triclinic MoNb₂O₈ (space group P1) was studied in r²SCAN (remark: signs depend on the cell's orientation), where its second harmonic generation (SHG) coefficient d11 equals -9.51 pm/V, its second harmonic generation (SHG) coefficient d22 equals -6.26 pm/V, its second harmonic generation (SHG) coefficient d23 equals -3.92 pm/V, its second harmonic generation (SHG) coefficient d13 equals -3.44 pm/V, its second harmonic generation (SHG) coefficient d33 equals -2.37 pm/V and its second harmonic generation (SHG) coefficient d16 equals -0.93 pm/V.
Valence-band holes in trigonal Mg₂CaN₂ (space group P-3m1) was studied in r²SCAN+SOC, where its maximum PF/τ at 300 K equals 21 ×10¹⁰ W/(m K² s), its maximum PF/τ at 600 K equals 55 ×10¹⁰ W/(m K² s) and its maximum PF/τ at 900 K equals 85 ×10¹⁰ W/(m K² s).
Within r²SCAN+rVV10, monoclinic ZrCu₂Ba₂Se₅ (space group C2/m) (calculated at 300 K) is found to have an a-axis lattice thermal conductivity of a single 100 nm grain of 0.97 W/m-K, a phonon thermal conductivity in the b direction inside one 100 nm grain of 2.0 W/m-K and a single-grain lattice thermal conductivity κl (c axis, 100 nm grain) of 0.78 W/m-K.
galena (PbS) (space group Fm-3m) was studied in r²SCAN+rVV10, where its average volume per atom equals 26.2 Å³/atom. In the lab, it shows a volume of 25.98 Å³/atom (200 K, diffraction).